Calculated properties

Formula  Space group  Case  lab value  Method  Remark  Result
BaTaNbF6  P312  -  -  MS2  doubtful: it includes the strain energy of another functional's geometry  heat of formation -2.6 eV/atom
Cl₆HgNa₂Pb  R3  under uniaxial strain of +0.75% in the [1-100] direction  -  r2SCAN meta-GGA  -  mean atomic volume 27 Å³/atom
B20 CoSi  P213  +1.5% uniaxial strain along [111]  -  HISS  -  theoretical Eg 0.0 eV
Al₂MgSe₄  I422  -  -  r2SCAN meta-GGA  -  mean atomic volume 24 Å³/atom
AgPd₃Ta₂  Pm  -  -  SevenNet-0 (machine-learned potential)  doubtful: the cell and its end members may not have kept one structure  formation energy referenced to the Cmcm phases of TaPd₂ and TaAg₂ 1.229 meV atom⁻¹
YHfAg4  Cmmm  -  -  DFT (PBEsol)  -  heat of formation -0.2 eV/atom
NdRuSi₃  I4mm  -  -  DFT (PBEsol)  -  mean atomic volume 17 Å³/atom
Ge₂O₈TiZr  Immm  external pressure of 5 GPa  -  rigid-ion Morse (force field)  -  mean atomic volume 10 Å³/atom
Al₄MgNb  F-43m  -  -  MACE-MPA-0 (machine-learned potential)  -  mean atomic volume 16 Å³/atom
Cd3HgTl4Cl4  I-42m  +2.4% biaxial strain in the (001) plane, other dimensions held  -  PET-OMat-S (machine-learned potential)  without LO-TO splitting  highest optical phonon frequency at Γ 104 cm^-1
Mn₅Rh  P-62m  -  -  HSE06 hybrid DFT  -  theoretical Eg 0.0 eV
AsGa₂Sb  Cm  -  -  r2SCAN+D4  -  mean atomic volume 25 Å³/atom
Cl₄Cs₃Rb  Cmmm  -  -  DD-r2SCANH  -  theoretical Eg 8.4 eV
MoSeTe  R3m  biaxially strained by +1.5% in the (0001) plane  -  vdW-DF-cx  -  mean atomic volume 23 Å³/atom
Pt₃Si₂Sr  P6/mmm  -  -  vdW-DF2  -  heat of formation -0.7 eV/atom
CCrFe₂Sn  P4/mmm  under uniaxial strain of +1.5% in the [001] direction  -  mBEEF  -  mean atomic volume 12 Å³/atom
Li₂PRbS₄  I-42m  -  -  r2SCAN meta-GGA  -  mean atomic volume 23 Å³/atom
Cs₃FH₂  Immm  external pressure of 1.5 GPa  -  r2SCAN meta-GGA  -  theoretical Eg 3.1 eV
CaGaSrZn  F-43m  -  -  HSE06 hybrid DFT  -  mean atomic volume 28 Å³/atom
A15 triniobium germanide  -  -  -  TM  -  N(E) within ~0.2 eV of EF 1.407 states/eV per atom
ZnAl2O4 spinel  Fd-3m  -3% biaxial strain in the (110) plane, other dimensions held  unstrained ZnAl2O4 (Fd-3m): highest zone-centre phonon 758 cm⁻¹ (single crystal, Raman)  r2SCAN meta-GGA  without LO-TO splitting  highest optical phonon frequency at Γ 841 cm^-1
Mg₂O₇Ta₂  C2/m  -  -  HSEsol  -  theoretical Eg 5.6 eV
MgZrNi2  P4/mmm  -  -  SevenNet-l3i5 (machine-learned potential)  -  heat of formation -0.3 eV/atom
AsFLaRh  P4/nmm  -  -  r2SCAN meta-GGA  -  mean atomic volume 18 Å³/atom